Simulation summary

Task: estimate the r²SCAN result for monoclinic GdMoN3 (C2/c).
Answer: Bader partial charge averaged over Gd sites 2.05 e, Bader partial charge averaged over Mo sites 2.24 e and Bader partial charge averaged over N sites -1.43 e

Task: estimate the r²SCAN result for Hf4BiSbAs2 (P-6m2).
Answer: ΔH_f -0.82 eV atom⁻¹

Task: estimate the HSE result for Mg2Ga3CrS8 (R-3m).
Answer: calculated lowest direct bandgap 2.34 eV

Q: What does r²SCAN give for Cu8SnS8 (P-4m2)?
A: The copper 3d occupation number per atom is 9.6, the E_F-referenced center of mass of the occupied Cu 3d partial DOS is -2.45 eV, the tin 5s occupation number per atom is 1.2, the E_F-referenced center of mass of the occupied Sn 5s partial DOS is -8.80 eV, the tin 5p occupation number per atom is 2.0 and the sulfur 3p occupation number per atom is 4.8.

Q: What does r2SCAN+U give for tetragonal Li2SrUF8 (I-4)?
A: The saturation magnetisation μ_0M_s is 0.15 T.

Q: What does r2SCAN+U+rVV10 give for monoclinic MnNp2Cl8 (C2/m)?
A: The cell volume per atom is 25.6 Å^3/atom.

Task: estimate the r2SCAN+U result for orthorhombic CaNiFeO(PO4)2 (Pnma).
Answer: site-projected magnetic moment of Fe 3.38 μ_B

Q: What does HSE give for orthorhombic Ca2C3 (Fdd2)?
A: The calculated VBM–CBM gap is 1.79 eV.

Task: estimate the r2SCAN+rVV10 result for monoclinic RbNiNpSe3 (P2_1/m).
Answer: D(E_F) 0.27 per eV per atom

Q: What does r2SCAN+U give for BaCu2Si2O7 (Pnma)?
A: The cell volume per atom is 13.0 Å^3/atom.
As measured, it has a volume of 12.93 Å³/atom (diffraction).

Task: estimate the r²SCAN result for rhombohedral Na3In3IrO8 (R-3m).
Answer: calculated VBM–CBM gap 0.19 eV

Task: estimate the r²SCAN result for monoclinic GeIrS (P2_1/c).
Answer: elastic modulus c44 90.5 GPa, elastic modulus c55 85.2 GPa, elastic modulus c66 106 GPa, elastic modulus c15 5.6 GPa, elastic modulus c25 -19.6 GPa and elastic modulus c35 -26.6 GPa

Q: What does r2SCAN+rVV10 give for orthorhombic TeOF2 (Pca2_1)?
A: The tellurium 5s occupation number per atom is 1.5, the occupied Te 5s band center relative to the valence band maximum is -7.74 eV, the tellurium 5p occupation number per atom is 1.7, the occupied Te 5p band center relative to the valence band maximum is -4.45 eV, the oxygen 2p occupation number per atom is 5.0 and the occupied O 2p band center relative to the valence band maximum is -2.49 eV.

Q: What does r2SCAN with spin–orbit coupling give for Cs2ZrBr4F2 (C2/m)?
A: The hole-band spin splitting is 0.00 meV, the spin-splitting parameter α of the valence band is 0.00 eV Å, the spin splitting of the conduction band is 0.00 meV and the k-linear conduction-band spin-splitting coefficient is 0.00 eV Å.

Q: What does r²SCAN give for monoclinic SrGe3S4 (Pm)?
A: The nearest-neighbour bond length d(Ge–S) is 2.33 Å and the nearest-neighbour bond length d(Sr–S) is 2.98 Å.

Task: estimate the r²SCAN result for orthorhombic Sr2Pt3Al5 (Cmc2_1).
Answer: D(E_F) 0.46 per eV per atom

Task: estimate the r²SCAN result for monoclinic Sr2Ni5Sn4 (C2/m).
Answer: ε″ (interband, 0.5 eV) 58, ε″ (interband, 0.75 eV) 33, ε″ (interband, 1 eV) 28, ε″ (interband, 1.25 eV) 24, ε″ (interband, 1.5 eV) 19 and ε″ (interband, 2 eV) 12

Task: estimate the r²SCAN result for orthorhombic Eu2PdH4 (Pnma).
Answer: modulus of elasticity in shear 28.9 GPa, tensile modulus 73.8 GPa, Poisson ratio 0.28, density ρ 7.24 g/cc, bulk modulus 54.8 GPa and A_U 0.15

Q: What does r²SCAN give for tetragonal Y4Ag (I4/m)?
A: The nearest-neighbour bond length d(Y–Ag) is 3.11 Å.

Q: What does r²SCAN give for tetragonal Ca2Pt4Ge3Bi (P-4m2)?
A: The bismuth 6s occupation number per atom is 1.8, the E_F-referenced center of mass of the occupied Bi 6s partial DOS is -11.49 eV, the bismuth 6p occupation number per atom is 3.3 and the E_F-referenced center of mass of the occupied Bi 6p partial DOS is -4.05 eV.

Q: What does r²SCAN give for monoclinic Tl2V8O21 (C2/m)?
A: The oxygen 2p occupation number per atom is 4.7 and the occupied O 2p band center relative to the valence band maximum is -2.64 eV.

Q: What does r²SCAN give for monoclinic Zn4Al3 (C2/m)?
A: The Bader partial charge averaged over Zn sites is -0.40 e and the Bader partial charge averaged over Al sites is 0.54 e.

Q: What does HSE give for monoclinic RbTl2NbBr8 (P2/m)?
A: The calculated VBM–CBM gap is 1.12 eV.

Q: What does r2SCAN+rVV10 give for rhombohedral Cs3Sm3PuS8 (R-3m)?
A: The net non-4f magnetic moment is 4 μB per formula unit and the μ₀M (excl. 4f moments) is 0.099 T.